DFT results

1. Ta₄AlC₃ MAX phase: vdW-DF2 c33 369 GPa, c44 108 GPa, c66 139 GPa
2. monoclinic NiSO₄·H₂O (C2/c): vdW-DF3-opt2 c33 101 GPa, c44 37.9 GPa, c66 22.6 GPa
3. post-perovskite CaPtO₃: vdW-DF3-opt2 c33 316 GPa, c44 69.0 GPa, c66 88.9 GPa
4. hcp Ru (P6₃/mmc): rev-vdW-DF2 c33 668 GPa, c44 193 GPa, c66 200 GPa; vs observed: C33 = 633.7 GPa (hcp, single crystal, 173 K), C44 = 181 GPa, C66 = 187.4 GPa (hexagonal, single crystal, 298 K)
5. monoclinic NaNiO₂: PBE c33 185 GPa, c44 58.4 GPa, c66 75.4 GPa
6. orthorhombic PbFeO(BO₃) (Pnma): PBE0 c33 106 GPa, c44 66.8 GPa, c66 49.6 GPa
7. hcp Cd: B3LYP c33 30.4 GPa, c44 11.4 GPa, c66 16.0 GPa; vs observed: C33 = 51.22 GPa (hcp, single crystal, 300 K, adiabatic), C44 = 19.6 GPa, C66 = 36.5 GPa (hexagonal, single crystal)
8. spodumene (LiAlSi₂O₆): revPBE+D3 c33 268 GPa, c44 97.0 GPa, c66 80.2 GPa
9. hexagonal CrH (P6₃/mmc): r²SCAN0 c33 160 GPa, c44 60.0 GPa, c66 75.2 GPa
10. Mn3Sn (P63/mmc): rev-vdW-DF2 c33 241 GPa, c44 33.4 GPa, c66 66.5 GPa; vs observed: C33 = 165.3 GPa (hexagonal kagome, antiferromagnetic, single crystal, 300 K, resonant ultrasound spectroscopy), C44 = 52 GPa (hexagonal kagome, antiferromagnetic, single crystal, 300 K, resonant ultrasound spectroscopy), C66 = 50.8 GPa (hexagonal kagome, antiferromagnetic, single crystal, 300 K, resonant ultrasound spectroscopy)
11. α-Ti (P63/mmc): PBE0 c33 256 GPa, c44 83.5 GPa, c66 82.7 GPa; vs observed: C33 = 180.7 GPa (α, hexagonal close-packed, single crystal, 298 K, adiabatic), C44 = 46.7 GPa (hcp), C66 = 35.2 GPa (hexagonal, single crystal, 298 K)
12. α-Al₂O₃: vdW-DF-cx c33 465 GPa, c44 143 GPa, c66 157 GPa; vs observed: C33 = 499 GPa (α (sapphire), single crystal), C44 = 145 GPa (sapphire, single crystal), C66 = 167.2 GPa (trigonal (rhombohedral), single crystal)
13. tetragonal GeO₂: HSE06+D3 c33 618 GPa, c44 165 GPa, c66 277 GPa; vs observed: C33 = 599.4 GPa (rutile structure, 298 K), C44 = 161.5 GPa (rutile structure, 298 K), C66 = 258.4 GPa (single crystal, ultrasonics)
14. LaRu4Sb12 (Im-3): revPBE+D3 c33 219 GPa, c44 41.3 GPa, c66 41.3 GPa
15. tetragonal MgF₂: r²SCAN+rVV10 c33 212 GPa, c44 57.4 GPa, c66 105 GPa; vs observed: C33 = 201 GPa (single crystal), C44 = 56.7 GPa (sellaite, single crystal), C66 = 97.8 GPa (single crystal, 298 K, ultrasonic pulse)
16. eulytine-type Bi₄Ge₃O₁₂: HSEsol c33 124 GPa, c44 46.0 GPa, c66 46.0 GPa; vs observed: C44 = 43.6 GPa (single crystal, 298 K)
17. Ti₂SnC MAX phase: r²SCAN0 c33 315 GPa, c44 109 GPa, c66 112 GPa
18. L12 ZrRh₃: PBE0 c33 377 GPa, c44 166 GPa, c66 166 GPa
19. cubic LaB₆ (Pm3̄m): rVV10 c33 463 GPa, c44 90.4 GPa, c66 90.4 GPa; vs observed: C44 = 90.1 GPa (single crystal, 300 K, sound velocity)
20. cubic BAs: optB88-vdW c33 265 GPa, c44 144 GPa, c66 144 GPa; vs observed: C44 = 173 GPa (single crystal, 295 K, picosecond interferometry)
21. rock-salt RbF (Fm3̄m): r2SCAN c33 64.8 GPa, c44 9.2 GPa, c66 9.2 GPa; vs observed: C44 = 9.1 GPa (rock salt, single crystal)
22. aluminate sodalite Ca₄Al₆WO₁₆ (I4̄3m): BLYP c33 107 GPa, c44 52.5 GPa, c66 52.5 GPa
23. 413 MAX phase AlTi₄N₃: rVV10 c33 362 GPa, c44 156 GPa, c66 147 GPa
24. cubic ZrW₂O₈ (P2₁3): optB88-vdW c33 145 GPa, c44 25.0 GPa, c66 25.0 GPa; vs observed: C44 = 29.4 GPa (0 K, resonant ultrasound)
25. antifluorite Mg2Ge (Fm-3m): B3LYP c33 117 GPa, c44 45.0 GPa, c66 45.0 GPa; vs observed: C44 = 47 GPa (single crystal, 298 K, adiabatic)
26. rock-salt BaS (Fm3̄m): BEEF-vdW c33 87.6 GPa, c44 18.5 GPa, c66 18.5 GPa
27. monoclinic ZnWO₄: PBEsol c33 289 GPa, c44 66.7 GPa, c66 27.7 GPa
28. L12 CoPt₃: r2SCAN c33 339 GPa, c44 118 GPa, c66 118 GPa; vs observed: C44 = 102 GPa (L12 ordered (Cu3Au type), single crystal, 300 K, inelastic neutron scattering)
29. YAG (Y3Al5O12) (Ia-3d): r²SCAN+rVV10 c33 342 GPa, c44 115 GPa, c66 115 GPa; vs observed: C44 = 115.1 GPa (295 K)
30. perovskite YTiO₃: r²SCAN+D4 c33 300 GPa, c44 76.6 GPa, c66 102 GPa
31. hcp Y (P63/mmc): MS2 c33 82.4 GPa, c44 30.3 GPa, c66 28.1 GPa; vs observed: C33 = 78.7 GPa (α, hcp, single crystal, 300 K, adiabatic), C44 = 24.3 GPa (hexagonal, single crystal, 298 K), C66 = 24.7 GPa (hexagonal, single crystal, 298 K)
32. chalcopyrite CuAlS2 (I-42d): HSE06 c33 115 GPa, c44 50.1 GPa, c66 49.3 GPa